First-principles data

Q: What does DFT-HSE06 give for Co2AlSi (space group Fm-3m)?
A: The theoretical band gap is 0.00 eV.

Q: What does DFT-r2SCAN give for TaMo3W4B4 (space group Amm2)?
A: The theoretical band gap is 0.00 eV.

Task: estimate the B3PW91 result for beryllium oxide (space group P42/mnm).
Answer: theoretical band gap 9.49 eV
Experiment gives BeO (P63mc) a band gap of 10.6 eV.

Task: estimate the DFT-r2SCAN result for the (11-20) surface of PdNiAuIn2 (space group P3m1) (6.5 Å film).
Answer: theoretical band gap 0.00 eV

Task: estimate the DFT-HSE06 result for InSb2Se (space group P-1).
Answer: theoretical band gap 1.23 eV

Q: What does r²SCAN+D3(BJ) give for GeSeS (space group Pc)?
A: The theoretical band gap is 1.86 eV.

Task: estimate the HISS+SOC result for a slab cut parallel to the (010) plane of Sr2ScSbO6 (~11 Å thick, outermost O replaced by Se).
Answer: theoretical band gap 1.85 eV

Q: What does DFT-HSE06 give for cesium copper tribromide (100) (space group I4/mmm) (thickness t = 11.0 Å)?
A: The theoretical band gap is 0.53 eV.
In the lab, bulk CsCuBr3 (orthorhombic, face-sharing octahedral dimers, C2221) shows a band gap of 1.8 eV (powder, 300 K, diffuse reflectance UV-Vis).

Task: estimate the HSEsol result for Fe3Al2Ge (space group P63/mmc).
Answer: theoretical band gap 0.00 eV

Task: estimate the DFT (LDA) result for AgCuNiSn (010) (space group P21/m) (thickness t = 4.3 Å).
Answer: theoretical band gap 0.00 eV

Q: What does HISS give for Ruddlesden-Popper strontium orthotitanate (space group I4/mmm)?
A: The theoretical band gap is 4.30 eV.
Measurements on it find a band gap of 3.46 eV (K2MgF4-type layered perovskite, powder, diffuse reflectance spectroscopy).

Task: estimate the HSE06+D3(BJ) result for As2SO2 (space group C2).
Answer: theoretical band gap 3.37 eV

Task: estimate the DFT-HSE06 result for V2Cr2GaSe8 (110) (space group Imm2) (thickness t = 10.1 Å).
Answer: theoretical band gap 1.30 eV

Q: What does DFT-HSE06 give for a freestanding sheet of CrAlSe3 (space group Cmc21) (thickness 1 layer)?
A: The theoretical band gap is 1.40 eV.

Q: What does DFT-r2SCAN give for CoNi2Cu2Al5 (space group P4mm)?
A: The theoretical band gap is 0.00 eV.

Task: estimate the DFT-r2SCAN result for Sn5Se6 (space group C2/m).
Answer: theoretical band gap 0.00 eV

Q: What does DFT-HSE06 give for the (010) surface of Ag2HgGeSe3Te (space group Cm) (12.6 Å film)?
A: The theoretical band gap is 1.39 eV.

Q: What does DFT-HSE06 give for LaZnGe (space group Cmcm)?
A: The theoretical band gap is 0.00 eV.

Q: What does GW (G0W0@PBEsol) give for CsNa2Bi (110) (space group Fm-3m) (thickness t = 5.7 Å)?
A: The theoretical band gap is 0.69 eV.

Q: What does DFT-r2SCAN give for the (110) surface of α-ZrSi (space group Pnma) (9.9 Å film)?
A: The theoretical band gap is 0.00 eV.
When bulk ZrSi (B27, Pnma) is measured, the band gap is 0 eV (metallic, no gap).

Task: estimate the DFT-HSE06 result for the (10-10) surface of LaPt4Zn2Al (space group R-3m) (4.9 Å film).
Answer: theoretical band gap 0.00 eV

Task: estimate the DFT-r2SCAN result for ordered Si0.5Sn0.5 (100) (space group C2) (slab thickness 3.8 Å, H-passivated).
Answer: theoretical band gap 3.37 eV

Task: estimate the DFT-HSE06 result for ZrMn2B2 (space group I4/mmm).
Answer: theoretical band gap 0.00 eV

Task: estimate the DFT-HSE06 result for HfTaW2Si2 (space group Fmm2).
Answer: theoretical band gap 0.00 eV